Simulation summary

Q: What does r²SCAN give for GdSiO (C2/m, no. 12)?
A: The harmonic average of the effective mass of holes over crystal directions is 0.855 mₑ, the isotropic shear modulus μ (Hill approximation) is 67.15 GPa, the Young's modulus E in the Hill approximation is 167.1 GPa, the maximum site-projected spin moment is 6.839 Bohr magnetons, the Poisson's ratio from the Hill-averaged bulk and shear moduli is 0.244 and the longitudinal wave velocity of the polycrystalline aggregate is 5.633 km s⁻¹.

Task: estimate the r²SCAN result for yttrium heptatantalate (YTa₇O₁₉) (P6̄c2, no. 188) ((0001)-plane biaxial strain: +0.5%).
Answer: static dielectric constant ε_0 40.1

Q: What does HSE12 give for Pb₅Ge₆C (Pm, no. 6) (in the unit cell of Sn₅Ge₆C)?
A: The density of states within about 0.4 eV of the Fermi energy is 0.236 states/eV per atom.

Q: What does LDA give for CoFeRu₄Sc₆ (P4/mmm, no. 123)?
A: The density of states within about 0.4 eV of the Fermi energy is 0.889 states/eV per atom, the spin polarization near E_F is -21.29 % and the maximum site-projected spin moment is 1.336 Bohr magnetons.

Experimentally, WRh3 (P63/mmc) has a volume of 14.00 Å³/atom (diffraction).
Q: What does HSE give for WRh3 (I4/mmm)?
A: The cell volume per atom is 13.9 Å3/atom.

Task: estimate the SevenNet-0 (machine-learned potential) result for SbInF₆ (R3̄, no. 148) ((0001)-plane biaxial strain: -1.5%) (remark: doubtful: it relaxed to a cell whose proportions differ from the given one's by over 8%).
Answer: cell volume per atom 18.4 Å3/atom

Q: What does r²SCAN give for Ni₄PtCo₄ (I4/mmm, no. 139) (uniaxial strain ∥ [100]: -2.4%)?
A: The cell volume per atom is 11.1 Å3/atom.

Q: What does HSE give for Al₂Mo (P6₄22, no. 181)?
A: The formation enthalpy is -0.16 eV/atom.

Task: estimate the PET-OMAD-S+D3(BJ) (machine-learned potential) result for akimotoite (magnesium metasilicate) ((112̄0)-plane biaxial strain: +3%).
Answer: energy difference ΔE with respect to the unstrained lattice 18.90 meV atom⁻¹ and average in-plane normal stress (+ tensile, − compressive) 10.98 GPa

Q: What does GGA-PBEsol give for CoMnVGe (P4mm, no. 99) (remark: without LO-TO splitting)?
A: The top zone-centre optical mode is 338 cm-1.

Q: What does r²SCAN give for Hf₃B₂N (P3̄m1, no. 164) (uniaxial strain ∥ [0001]: +2.4%)?
A: The cell volume per atom is 13.3 Å3/atom.

Task: estimate the mBEEF result for MnNi5Ga4 (P4/mmm) (remark: doubtful: it includes the strain energy of another functional's geometry).
Answer: formation enthalpy -0.42 eV/atom

Q: What does r²SCAN-L give for Al₈Au (I4/mmm, no. 139) ((100)-plane biaxial strain: +0.75%)?
A: The calculated band gap is 0.00 eV.

Q: What does r²SCAN give for Zr4NbCN4 (R3m) (+3.6% biaxial strain in the (0001) plane)?
A: The cell volume per atom is 12.5 Å3/atom.

Q: What does HSE give for Pd₂Ni₂Ba₂Sb₃ (I4̄m2, no. 119)?
A: The density of states within about 0.2 eV of the Fermi energy is 0.412 states/eV per atom.

Task: estimate the GGA-PBEsol result for WTa₃Ge₃ (R3m, no. 160).
Answer: cell volume per atom 16.4 Å3/atom

Task: estimate the r²SCAN result for Bi₂Yb₄O (I4/mmm, no. 139) (remark: 4f levels left out).
Answer: calculated band gap 0.84 eV

Task: estimate the TASK result for NiPt₂Hf₃Si₃ (Imm2, no. 44).
Answer: m_e* 0.90 mₑ

Task: estimate the PET-MAD-S 1.6 (machine-learned potential) result for ZnSn₄SeTe₄ (R3m, no. 160) (remark: doubtful: it relaxed to a cell whose proportions differ from the given one's by over 8%).
Answer: formation enthalpy -0.30 eV/atom

Q: What does r²SCAN give for Lu3NbO7 (Pnma)?
A: The formation enthalpy is -3.58 eV/atom.

Q: What does LDA give for HgBeSi₂N₄ (C222, no. 21)?
A: The density of states within about 0.2 eV of the Fermi energy is 0.192 states/eV per atom.

Task: estimate the HSEsol result for Li₂MgSiS₄ (I4̄2m, no. 121).
Answer: calculated band gap 4.18 eV

Task: estimate the CHGNet 0.3.0+D3(BJ) (machine-learned potential) result for WTiAg₂O₆ (R3, no. 146) (remark: without LO-TO splitting).
Answer: top zone-centre optical mode 724 cm-1

Task: estimate the r²SCAN+rVV10 result for CTe2 (P41212) (at 2 GPa) (remark: doubtful: the gap is so narrow that the bands may be crossed or inverted).
Answer: calculated band gap 0.03 eV